## Ga₂Al₂SbAs₃ (No. 25)
PET-OMat-S (machine-learned potential) results
volume: 25 Å³/atom

## InAlPAs (Pmm2), -3.6% biaxial strain in the (010) plane
DFT-LDA results
volume: 22 Å³/atom

## PtCuCaSi₂ (No. 119), biaxially strained by +1.2% in the (001) plane
rVV10 results
volume: 18 Å³/atom

## SnH (P-3m1)
rev-vdW-DF2 results
volume: 24 Å³/atom

## Nb₄Ge₃Sn (No. 6)
DFT-LDA results
volume: 19 Å³/atom

## SbRhF₆ (No. 148)
HSE06 hybrid DFT results
remark: doubtful: it relaxed to a cell whose proportions differ from the given one's by over 8%
volume: 16 Å³/atom

## CrVC (No. 156)
r2SCAN meta-GGA results
remark: doubtful: the cells may be in different spin or electronic states, so their differences needn't come from the stated change
volume: 10 Å³/atom

## AlScSb₂S₆ (No. 160)
rVV10 results
volume: 23 Å³/atom

## AgIn5Te8 (P-42m)
r2SCAN meta-GGA results
volume: 36 Å³/atom

## HfSiO4 (P63mc)
GGA-PBEsol results
volume: 23 Å³/atom
lab value: HfSiO4 (I41/amd): volume = 10.73 Å³/atom (diffraction)

## NiTaSi (No. 187)
r2SCAN meta-GGA results
volume: 13 Å³/atom

## AuRb₃I₂ (No. 139)
HSE06 hybrid DFT results
volume: 50 Å³/atom

## Rh₂Ta (No. 63), biaxially strained by -1.2% in the (010) plane
r2SCAN meta-GGA results
volume: 15 Å³/atom

## CoCu₂Sr₂O₂S₂ (No. 139)
GGA-PBEsol results
volume: 15 Å³/atom
lab value: volume = 15.68 Å³/atom (diffraction)

## Ca₂RbCsSb₂ (No. 99)
GGA-PBEsol results
volume: 41 Å³/atom

## NiW (No. 51)
GGA-PBEsol results
volume: 13 Å³/atom

## Cu₂SiSe₃ (No. 36)
rMS-RPBEl results
volume: 21 Å³/atom

## HfCaN₂ (No. 129)
r²SCAN+SOC results
volume: 16 Å³/atom

## GaSc₂P (No. 63), biaxially strained by +0.5% in the (001) plane
GGA-PBEsol results
volume: 19 Å³/atom

## ZrSi₂ (No. 181)
MACE-MPA-0 (machine-learned potential) results
volume: 16 Å³/atom
lab value: ZrSi2 (Cmcm): volume = 16.71 Å³/atom (diffraction)

## AlRu₂Nb (No. 225)
DFT-LDA results
volume: 14 Å³/atom
lab value: volume = 14.43 Å³/atom (diffraction)

## KHg2-type Al₂Sr
r²SCAN+D3(BJ) results
volume: 25 Å³/atom

## AuAgNa₂Se₂ (No. 187)
MACE-MPA-0 (machine-learned potential) results
volume: 24 Å³/atom

## HfSc₂S₄ (No. 65)
SevenNet-0 (machine-learned potential) results
volume: 20 Å³/atom

## PdSe₂ (No. 14), biaxially strained by +2% in the (001) plane
optB88-vdW results
volume: 23 Å³/atom
lab value: unstrained PdSe2 (Pbca): volume = 21.20 Å³/atom (diffraction)

## Nb₄AsP₃ (No. 25), biaxially strained by -1.5% in the (001) plane
HSE06 hybrid DFT results
volume: 16 Å³/atom

## CaAs2 (P21/m)
DFT-LDA results
volume: 21 Å³/atom

## HgCs₂I (No. 63)
DFT-LDA results
volume: 50 Å³/atom

## H₃SBr (No. 160), uniaxially strained by -3% along [11̄00]
optB88-vdW results
volume: 15 Å³/atom

## CuO2F6 (P-1), at 1 GPa
rVV10 results
volume: 11 Å³/atom

## In₃ScBN₅ (No. 160)
GGA-PBEsol results
volume: 13 Å³/atom

## La₆Sb₃Se₂S (No. 12), uniaxially strained by +3% along [010]
GGA-PBEsol results
volume: 31 Å³/atom